DFT results

spinel MnFe$_{2}$O$_{4}$; HSE06 hybrid DFT; highest Γ-point phonon frequency without LO–TO splitting (HSE06) 649 cm^-1; band strength A of the most intense infrared absorption with the HSE06 hybrid functional 4170 km/mol per formula unit; ΣI_IR/V (all modes, HSE06) 74.28 km/mol per Å³; HSE06 intensity of the strongest IR band as a share of the total IR intensity 73 %; HSE06 frequency of the most intense IR mode 289 cm^-1 [observed: MnFe2O4 (Fd-3m): highest zone-centre phonon 609 cm⁻¹ (nanostructure, 6 nm, Raman)]
Cu2GaAlS4 (space group I-4); HSE06 hybrid DFT; highest Γ-point phonon frequency without LO–TO splitting (HSE06) 438 cm^-1; HSE06 differential Raman cross section per unit volume of the most intense peak between 150 and 450 cm⁻¹ 1134.2 10⁻⁹ per cm and steradian; total Raman scattering efficiency in the 150–450 cm⁻¹ range (HSE06, LO modes excluded) 1954.9 10⁻⁹ per cm and steradian; Raman area ratio A$_{peak}$/A$_{total}$ (strongest peak within 150–450 cm⁻¹ over full spectrum, HSE06) 57 %; Raman shift of the strongest line from 150 to 450 cm⁻¹ calculated with HSE06 311 cm^-1
orthorhombic YCrO$_{3}$; HSE06 hybrid DFT; highest Γ-point phonon frequency without LO–TO splitting (HSE06) 718 cm^-1; band strength A of the most intense infrared absorption with the HSE06 hybrid functional 668 km/mol per formula unit; ΣI_IR/V (all modes, HSE06) 83.05 km/mol per Å³; HSE06 intensity of the strongest IR band as a share of the total IR intensity 15 %
Ag$_{2}$S$_{3}$ (space group Fdd2); HSE06 hybrid DFT (remark: relaxed again to a c axis 16% longer than its try's); highest Γ-point phonon frequency without LO–TO splitting (HSE06) 486 cm^-1; HSE06 differential Raman cross section per unit volume of the most intense peak between 150 and 450 cm⁻¹ 477.9 10⁻⁹ per cm and steradian; total Raman scattering efficiency in the 150–450 cm⁻¹ range (HSE06, LO modes excluded) 1048.3 10⁻⁹ per cm and steradian; Raman area ratio A$_{peak}$/A$_{total}$ (strongest peak within 150–450 cm⁻¹ over full spectrum, HSE06) 24 %; Raman shift of the strongest line from 150 to 450 cm⁻¹ calculated with HSE06 255 cm^-1
PbMnO(BO$_{3}$) (space group Pnma); HSE06 hybrid DFT; highest Γ-point phonon frequency without LO–TO splitting (HSE06) 1381 cm^-1; band strength A of the most intense infrared absorption with the HSE06 hybrid functional 1789 km/mol per formula unit; ΣI_IR/V (all modes, HSE06) 73.25 km/mol per Å³; HSE06 intensity of the strongest IR band as a share of the total IR intensity 27 %; HSE06 frequency of the most intense IR mode 1181 cm^-1
ilmenite-type MnSnO$_{3}$; HSE06 hybrid DFT; highest Γ-point phonon frequency without LO–TO splitting (HSE06) 631 cm^-1; absolute Raman efficiency of the dominant line above 50 cm⁻¹ at the HSE06 level 405.6 10⁻⁹ per cm and steradian; HSE06-calculated total Raman efficiency S$_{tot}$ for shifts above 50 cm⁻¹ without LO lines 573.4 10⁻⁹ per cm and steradian; area of the dominant Raman line normalised to that of the whole spectrum, from the HSE06 hybrid functional 71 %; position of the strongest Raman peak (HSE06) 631 cm^-1
Mn$_{3}$TeO$_{6}$ (space group R-3); HSE06 hybrid DFT; highest Γ-point phonon frequency without LO–TO splitting (HSE06) 736 cm^-1; band strength A of the most intense infrared absorption with the HSE06 hybrid functional 1671 km/mol per formula unit; ΣI_IR/V (all modes, HSE06) 51.69 km/mol per Å³; HSE06 intensity of the strongest IR band as a share of the total IR intensity 27 %; HSE06 frequency of the most intense IR mode 392 cm^-1
AgInSnSe4 (space group I-4); HSE06 hybrid DFT; highest Γ-point phonon frequency without LO–TO splitting (HSE06) 238 cm^-1; band strength A of the most intense infrared absorption with the HSE06 hybrid functional 311 km/mol per formula unit; ΣI_IR/V (all modes, HSE06) 5.00 km/mol per Å³; HSE06 intensity of the strongest IR band as a share of the total IR intensity 31 %; HSE06 frequency of the most intense IR mode 207 cm^-1
CoTi$_{2}$O$_{2}$(PO$_{4}$)$_{2}$ (space group P2$_{1}$/c); HSE06 hybrid DFT; highest Γ-point phonon frequency without LO–TO splitting (HSE06) 1166 cm^-1; absolute Raman efficiency of the dominant line above 50 cm⁻¹ at the HSE06 level 730.1 10⁻⁹ per cm and steradian; HSE06-calculated total Raman efficiency S$_{tot}$ for shifts above 50 cm⁻¹ without LO lines 1511.1 10⁻⁹ per cm and steradian; area of the dominant Raman line normalised to that of the whole spectrum, from the HSE06 hybrid functional 48 %; position of the strongest Raman peak (HSE06) 714 cm^-1
La$_{2}$MnTiO$_{6}$ (space group P2$_{1}$/c); HSE06 hybrid DFT; highest Γ-point phonon frequency without LO–TO splitting (HSE06) 692 cm^-1; band strength A of the most intense infrared absorption with the HSE06 hybrid functional 1268 km/mol per formula unit; ΣI_IR/V (all modes, HSE06) 93.05 km/mol per Å³; HSE06 intensity of the strongest IR band as a share of the total IR intensity 11 %
La$_{2}$Bi$_{4}$O$_{9}$ (space group C2); HSE06 hybrid DFT; highest Γ-point phonon frequency without LO–TO splitting (HSE06) 612 cm^-1; band strength A of the most intense infrared absorption with the HSE06 hybrid functional 3611 km/mol per formula unit; ΣI_IR/V (all modes, HSE06) 58.50 km/mol per Å³; HSE06 intensity of the strongest IR band as a share of the total IR intensity 24 %; HSE06 frequency of the most intense IR mode 274 cm^-1
ilmenite-type ZnTiO$_{3}$; HSE06 hybrid DFT; highest Γ-point phonon frequency without LO–TO splitting (HSE06) 719 cm^-1; band strength A of the most intense infrared absorption with the HSE06 hybrid functional 1836 km/mol per formula unit; ΣI_IR/V (all modes, HSE06) 116.01 km/mol per Å³; HSE06 intensity of the strongest IR band as a share of the total IR intensity 31 %; HSE06 frequency of the most intense IR mode 287 cm^-1